Calculated properties

Ti₂O₂Te in P4₂/nmc
functional: r²SCAN+U
cell volume per atom: 17 Å^3/atom

Ga3AsSe3 in R3m
functional: r²SCAN+rVV10
cell volume per atom: 24 Å^3/atom

CuFe4AlS8 in F-43m
functional: r2SCAN
cell volume per atom: 18 Å^3/atom

LaAg₃O₆ in C2/m
functional: r2SCAN
cell volume per atom: 15 Å^3/atom

La2NiH6 in I4/mmm
functional: HSE06
cell volume per atom: 10 Å^3/atom

BaRu2H6 in Fd-3m
functional: r2SCAN
cell volume per atom: 10 Å^3/atom

LaAl2N3 in Cmc21
functional: r2SCAN
cell volume per atom: 13 Å^3/atom

BaLaOF₃ in P4/nmm
functional: r2SCAN
cell volume per atom: 18 Å^3/atom

Co3Si2P4 in P21/c
functional: r2SCAN
cell volume per atom: 13 Å^3/atom

BiSbO₃ in R3c
functional: HSE06
cell volume per atom: 17 Å^3/atom

Hf3Al3C in Fd-3m
functional: r2SCAN
cell volume per atom: 16 Å^3/atom

CePtSn in F-43m
functional: r2SCAN
cell volume per atom: 25 Å^3/atom
measured: CePtSn (Pna21): volume 23.07 Å³/atom (diffraction)

Cd₂BiSb in P2₁2₁2₁
functional: r²SCAN+rVV10
cell volume per atom: 30 Å^3/atom

YSiF in P4/nmm
functional: r2SCAN
cell volume per atom: 18 Å^3/atom

GeSi4C5 in Imm2
functional: r2SCAN
cell volume per atom: 11 Å^3/atom

BaGa₄ in I4/mmm
functional: optB86b-vdW
cell volume per atom: 22 Å^3/atom
measured: volume 22.48 Å³/atom (diffraction)

Zr₂Ta₂O₉ in Amm2
functional: HSE06
cell volume per atom: 14 Å^3/atom

LuN in F-43m
functional: HSE06
cell volume per atom: 17 Å^3/atom
measured: LuN (Fm-3m): volume 13.53 Å³/atom (diffraction)

Pd₂Ga₃Ge in P-4m2
functional: r2SCAN
cell volume per atom: 18 Å^3/atom

SnMoO₂F₆ in Amm2
functional: r²SCAN+U+rVV10
cell volume per atom: 13 Å^3/atom

arsenopyrite-type RuAsS
functional: HSE06
cell volume per atom: 16 Å^3/atom

ordered Hf₀.₅Ti₀.₅O₂ in I4₁/a
functional: r2SCAN
cell volume per atom: 11 Å^3/atom

Rh₂GeO₅ in P-1
functional: HSE06
cell volume per atom: 11 Å^3/atom

Be₅Si₂N₆ in C2/c
functional: HSE06
cell volume per atom: 8 Å^3/atom